DFT results

Crystal & Symmetry & System & Theory & Volume [Å³ per atom] & experimental value \\
\hline
NbTa2Mo & F-43m & - & LDA & 16.7 & - \\
MgVO3 & Cmcm, orthorhombic & - & r2SCAN & 13.9 & MgVO3 (Cmmm): volume = 13.88 Å³/atom (diffraction) \\
In2Al3As3Bi2 & Imm2, orthorhombic & - & PBEsol & 28.3 & - \\
Cd2HgCu2S5 & R3m, rhombohedral & - & HSE06 & 22.1 & - \\
Ta2Au & Fmmm, orthorhombic & - & r2SCAN & 17.6 & - \\
Al2PN & P-4m2 & - & PET-MAD-S 1.6 (machine-learned potential) & 14.8 & - \\
SnPb3 & P-4m2, tetragonal & - & HSE06 & 40.1 & - \\
PbGe9Si2 & P3m1, trigonal & - & PET-MAD-S 1.6 (machine-learned potential) & 23.8 & - \\
VRuCoSi3 & R3m, rhombohedral & at 6 GPa & HSE06 & 13.4 & - \\
InGa7Sb8 & F-43m, cubic & - & HSE06 & 29.7 & - \\
2H-NbS2 & P63/mmc & +2.4% biaxial strain in the (0001) plane & r2SCAN+D3(BJ) & 19.9 & - \\
TiNb2Ru5Al2 & P4/mmm, tetragonal & - & SOGGA & 14.2 & - \\
HfSSe & P3m1 & - & rev-vdW-DF2 & 23.5 & - \\
Cu2InScO4 & C2/m, monoclinic & - & PBEsol+U & 13.2 & - \\
RbIrS2 & R-3m, rhombohedral & - & WC & 20.5 & - \\
TiAl3-type Pd3In & I4/mmm & -1% biaxial strain in the (110) plane & HSE06 & 15.9 & - \\
CsKPdI3Cl & Pm, monoclinic & - & HISS & 43.2 & - \\
Sc3GaAlN5 & R3m, rhombohedral & - & PBEsol & 12.9 & - \\
Sb2AlP2As & P-3m1, trigonal & - & PET-OMat-S (machine-learned potential) & 21.1 & - \\
Rb2VF4 & I4/mmm, tetragonal & -1% biaxial strain in the (001) plane & LC-ωPBE & 17.3 & - \\
InAl4P5 & I-4m2 & - & r2SCAN+D3(BJ) & 21.2 & - \\
YMoN3 & Ama2 & - & PBEsol & 14.3 & - \\
Zr4N3 & Cmmm, orthorhombic & - & r2SCAN+D3(BJ) & 13.7 & - \\
Hf2Zr2O & P4/mmm, tetragonal & - & SevenNet-0 (machine-learned potential) & 18.3 & - \\